HSE06 predicts that Cu(OH)F (space group No. 33) has a computed smallest valence-to-conduction band separation at the same k-point of 4.13 eV.

r²SCAN+U+rVV10 gives CoPtI₆ (space group No. 148) a heat of formation of -0.11 eV per atom.

optB86b-vdW predicts that LaLu₃TeSe₅ (space group No. 1) has a magnetic moment of 0.00 μ_B/atom.

spin-polarised G₀W₀@HSE06 predicts that CdMnO₂ (space group No. 12) (start: HSE06) has an energy of the lowest unoccupied d state relative to the CBM (G0W0 on HSE06) of 4.68 eV.

r²SCAN+rVV10 gives MoSCl (space group No. 216) a volume per atom of 19.0 Å³/atom.

r2SCAN gives Be₁₁C₄N₂ (space group No. 38) a volume per atom of 7.0 Å³/atom.

r²SCAN+U+rVV10 predicts that NaMnF₄ (space group No. 12) has a heat of formation of -2.89 eV per atom.

r2SCAN predicts that Ba₂CoTeO₆ (space group No. 139) has a volumetric mass density of 6.85 g cm⁻³ and an E_coh of 4.91 eV per atom.

HSE06 gives NaNbO3 (space group Fddd) a computed smallest valence-to-conduction band separation at the same k-point of 5.21 eV. In experiments on NaNbO3 (Pbcm), the smallest direct gap is 4.45 eV (295 K, spectroscopic ellipsometry).

r2SCAN gives Eu₂PH (space group No. 166) a computed energy gap of 0.00 eV.

r²SCAN+U+rVV10 predicts that FeCrBr₄ (space group No. 13) has a volumetric mass density of 4.56 g cm⁻³.

HSE06 gives In₂TiBr₆ (space group No. 87) a computed smallest valence-to-conduction band separation at the same k-point of 2.04 eV.

r2SCAN gives huntite-type YAl₃(BO₃)₄ a heat of formation of -3.08 eV per atom.

r2SCAN gives Gd₂Pt₂Zn (space group No. 65) a volume per atom of 22.3 Å³/atom.

r2SCAN predicts that InCr₂TaO₈ (space group No. 44) has a magnetic moment of 0.33 μ_B/atom.

r2SCAN gives trirutile-type LiV₂F₆ a volumetric mass density of 3.69 g cm⁻³, a formation energy ΔEcp relative to the most competing phases of -22 meV/atom, an E_coh of 5.03 eV per atom and a Fermi-level density of states of 0.31 per eV per atom.